Computed values

## Na4Tl2Cr2O7 (space group P2/c)
PBE+U results
lattice constant a: 8.406 Å
lattice constant b: 5.891 Å
lattice constant c: 11.18 Å
β of the conventional cell: 113.9 °

## Co5Ag6Al (space group P3m1)
PET-OMat-S (machine-learned potential) results
remark: without LO-TO splitting
highest zone-center phonon: 258 cm-1

## K2AgGaCl6 (space group Fm-3m)
SevenNet-0 (machine-learned potential) results
volume: 26.7 Å³/atom

## Pb2InTaO6 (space group P4/mmm)
HSE06@PBE results
theoretical band gap: 3.02 eV

## RuCo2PdSi8 (space group Pmmm)
PBE results
volume: 14.2 Å³/atom

## AsI3 (space group R-3), at 1.5 GPa
LDA results
theoretical smallest direct gap: 1.892 eV

## Pb4C3Ge (space group R3m)
r2SCAN results
density of states within about 0.2 eV of the Fermi level: 0.205 states/eV per atom

## MoSeS (space group P-6m2)
HSE03 results
theoretical smallest direct gap: 1.720 eV

## ordered ZnSe0.5Te0.5 (space group P3m1)
LDA results
electron effective mass: 0.08 m_e

## spinel MgSc2Se4 (space group Fd-3m)
HSE06 results
theoretical band gap: 2.03 eV
measured: band gap = 2.3 eV (powder, optical absorption)

## Si3As4 (space group I-43d)
PBE results
lowest optical phonon at the zone centre (negative if imaginary): 60.17 cm⁻¹

## MoCoSi (space group F-43m), (001) biaxial strain, ε = -1%
PBEsol results
density: 7.419 g/cm³
mean distance to the nearest neighbour: 2.369 Å
shortest distance from Co to its first shell of neighbours: 2.369 Å
longest distance from Co to its first shell of neighbours: 2.369 Å
strain normal to the (001) plane: 0.992 %

## omega-phase Zr
PBEsol results
bulk modulus: 102 GPa
measured: bulk modulus = 104 GPa (ultrasonic interferometry at 6.9-10.9 GPa)

## In2Al2N3As (space group Cm), -2.4% uniaxial strain parallel to [010]
LDA results
energy relative to the unstrained cell: 3.816 meV/atom
uniaxial stress, positive in tension: -3.285 GPa

## W3S4Se2, sheet
GFN1-xTB (tight binding) results
electron effective mass: 0.42 m_e

## Pt3S2Se4 (space group C2/m)
PET-MAD-S 1.6+D3(BJ) (machine-learned potential) results
remark: doubtful: it relaxed to a cell whose proportions differ from the given one's by over 8%
bulk modulus: 46 GPa

## InNaO (space group P4/mmm)
PBE results
remark: doubtful: it includes the strain energy of another functional's geometry
formation energy: -0.93 eV/atom

## bct Sn (space group I4/mmm)
PBEsol results
remark: doubtful
lattice constant a: 3.935 Å
lattice constant c: 3.377 Å
measured: a = 3.182, c = 5.831 Å (diffraction)

## LaTe3, two-dimensional crystal
PBE results
work function: 5.07 eV

## LaPt2GeSi (space group Pmm2)
PBEsol results
formation energy: -1.06 eV/atom

## ordered NbAs0.5P0.5 (space group Pc), P = 6 GPa
PBE results
longest distance from As to its first shell of neighbours: 2.584 Å
change in volume: -3.158 %

## ordered Hf0.75Ti0.25N (space group P2_1/m), (100) biaxial strain, ε = -2.4%
PBEsol results
lattice constant a: 6.373 Å
lattice constant b: 3.064 Å
lattice constant c: 8.660 Å
density: 12.56 g/cm³
mean distance to the nearest neighbour: 2.137 Å
shortest distance from Ti to its first shell of neighbours: 2.085 Å

## MgSnCd2S4 (space group C2/m), at 12 GPa
r2SCAN results
lattice constant a: 12.26 Å
lattice constant b: 3.736 Å
lattice constant c: 6.511 Å
density: 5.617 g/cm³
mean distance to the nearest neighbour: 2.594 Å
mean distance from the S site to its 6 nearest neighbours: 2.640 Å

## Cd4HfSnO8 (space group P2/m)
SCAN results
theoretical smallest direct gap: 1.425 eV